Computed values

Task: estimate the revPBE result for Hf₃AsPS₃ (#174).
Answer: cell volume per atom 20.4 Å^3/atom

Task: estimate the DFT (LDA) result for a 2D sheet of Mo₂SSe₂Te (#11) (1 layer thick) (remark: doubtful: it includes the strain energy of another functional's geometry).
Answer: formation energy from the elements -0.64 eV/atom

Q: What does PET-OMat-S (machine-learned potential) give for neutral H at an interstitial site in iron (#139) (32-atom supercell, referenced to the pure elements) (remark: doubtful)?
A: The ΔEf is 0.17 eV.

Task: estimate the SevenNet-l3i5+D3(BJ) (machine-learned potential) result for Mg₄SiGe₃N₈ (#1).
Answer: GH 85.88 GPa, Hill Young's modulus EH 218.4 GPa, largest normal-mode wavenumber at the simulation cell's Brillouin-zone center 829.9 cm-1, ΔE_mix vs. Pna21 MgGeN₂ and Pna21 MgSiN₂ 6.381 meV/atom, VRH Poisson's ratio 0.271 and longitudinal sound velocity vl (polycrystalline) 8.164 km s⁻¹

Task: estimate the LDA (VWN) result for the (110) surface of IrCuAl2 (P4/mmm) (12.6 Å film) (remark: doubtful: it includes the strain energy of another functional's geometry).
Answer: surface energy σ 1.73 J/m²

Task: estimate the DFT-PBEsol result for a neutral Ga-on-Al antisite defect (site 1 of 4) in InGa₃Al₄N₈ (#6) (32-atom supercell, referenced to the pure elements).
Answer: ΔEf 1.73 eV

Q: What does LDA+U give for the (001) surface of karrooite (MgTi2O5) (Cmcm) (15.0 Å film) (remark: doubtful: it includes the strain energy of another functional's geometry)?
A: The surface energy σ is 1.74 J/m².

Task: estimate the DFT-PBE result for CaFeCoP₂ (100) (#119) (t_film = 3.8 Å) (remark: doubtful).
Answer: E_vac − EF 4.11 eV

Q: What does DFT-r2SCAN give for substitutional Zn on the Ga site in monoclinic InGaO₃ (1 in every 6 substituted)?
A: The total spin magnetic moment of the cell is 1 μB and the maximum spin magnetic moment on a single atom is 0.225 μB.

Q: What does DFT-HSE06 give for titanium orthosilicate (#5)?
A: The calculated widest band gap in the vicinity of the Fermi level is 5.598 eV and the calculated HOMO-LUMO energy gap ΔEHL is 5.598 eV.

Task: estimate the DFT-r2SCAN result for GaAl₅As₆ (#25).
Answer: calculated bandgap energy 1.77 eV

Task: estimate the r2SCAN+D3(BJ) result for BiSb3Se3Te3 (Cm).
Answer: formation energy from the elements -0.23 eV/atom

Task: estimate the SevenNet-0 (machine-learned potential) result for Mo₂CSi (#31).
Answer: cell volume per atom 12.9 Å^3/atom

Task: estimate the DFT-PBEsol result for substitutional Al on the Si site (site 1 of 2) in hafnium silicate (#4) (1 in every 4 substituted).
Answer: ΔE_sub 2.63 eV

Task: estimate the revPBE result for Hg2PBr (R3m).
Answer: cell volume per atom 33.5 Å^3/atom

Task: estimate the TPSS result for Bi₂TaNbO₈ (#6).
Answer: electron effective mass m* 1.10 m₀

Task: estimate the DFT-PBEsol result for a neutral Sc vacancy in ScY2AlN4 (P-42m) (32-atom cell).
Answer: average outward movement of the atoms coordinating the defect site 0.359 Å and maximum host-atom displacement 0.387 Å

Q: What does DFT-PBE give for TiBrCl (100) (#129) (t_film = 11.5 Å)?
A: The mean NN distance is 2.609 Å, the distance between the top and bottom atomic planes of the slab is 10.84 Å and the smallest interatomic separation is 2.442 Å.

Q: What does DFT-PBE give for PtPdSi (#119)?
A: The D(E) averaged from about 0.2 eV below to about 0.2 eV above EF is 0.453 states/eV per atom and the Fermi-surface average of vF is 6.534 10⁵ m/s.

Q: What does DFT-PBEsol give for La₂OS₂ (#14)?
A: The ρ is 5.432 g cm⁻³, the mean NN distance is 2.576 Å, the unit-cell parameter a is 8.584 Å, the lattice constant b is 7.252 Å, the unit-cell edge length c is 7.098 Å and the lattice parameter β (conventional cell) is 97.91 °.

Q: What does SevenNet-l3i5+D3(BJ) (machine-learned potential) give for a neutral Li interstitial in InAlN2 (P3m1) (36-atom cell, from the pure elements)?
A: The ΔEf is -0.08 eV.

Task: estimate the vdW-DF-cx result for a neutral vacant Mo site (site 2 of 2) in WMo₂S₆ (#8) (27-site supercell) (remark: doubtful: the moment doesn't fit the electron count, so bands are partly filled on this k-mesh).
Answer: total spin magnetic moment of the cell 0.539 μB and maximum spin magnetic moment on a single atom 0.080 μB

Q: What does PBE+D3(BJ) give for Sn₃S₄Se₂ (#8)?
A: The mh* (harmonic average over directions) is 1.116 m₀.

Q: What does MACE-MPA-0+D3(BJ) (machine-learned potential) give for PbZnO₂ (010) (#11) (t_film = 16.5 Å) (remark: doubtful: the cells may differ in a second way, such as a distortion that only some of them made, so their differences needn't come from the stated change)?
A: The surface energy σ is 0.58 J/m².

Q: What does DFT-HSE06 give for RbKAl₂F₈ (#65) (remark: doubtful: it includes the strain energy of another functional's geometry)?
A: The ΔE_mix vs. P4/mbm KAlF₄ and P4/mbm RbAlF₄ is 1.263 meV/atom.

Q: What does r2SCAN+rVV10 give for a neutral vacant Mo site (site 1 of 3) in NbMo₃As₄ (#6) (-1% biaxial strain in the (001) plane of the ordered structure, 32-atom supercell, referenced to the pure elements) (remark: doubtful: it includes the strain energy of another functional's geometry)?
A: The ΔEf is 0.75 eV.

Q: What does DFT-PBE give for L10 NiPt (110) (#123) (t_film = 11.5 Å)?
A: The mean NN distance is 2.607 Å, the distance between the top and bottom atomic planes of the slab is 9.555 Å and the smallest interatomic separation is 2.577 Å.

Task: estimate the DFT-PBE result for YPt₂Si₂ (100) (#129) (t_film = 6.3 Å).
Answer: calculated bandgap energy 0.00 eV
Experimentally, bulk YPt2Si2 (P4/nmm) has a band gap of 0 eV (a metal, no gap).

Q: What does rev-vdW-DF2 give for a neutral W vacancy (site 2 of 3) in TaW3S7Se (P3m1) (36-atom cell, from the pure elements) (remark: doubtful: it includes the strain energy of another functional's geometry)?
A: The ΔEf is 5.72 eV.

Q: What does DFT-HSE06 give for a 2D sheet of In₃Ga₃Se₂STe₃ (remark: doubtful)?
A: The electron affinity (EA) is 4.11 eV.

Task: estimate the DFT-r2SCAN result for Pt (Fm-3m).
Answer: cell volume per atom 15.3 Å^3/atom
In experiments on it, the volume is 15.09 Å³/atom (diffraction).

Q: What does DFT (LDA) give for In₄NAs₃ (#160)?
A: The D(E) averaged from about 0.2 eV below to about 0.2 eV above EF is 0.103 states/eV per atom.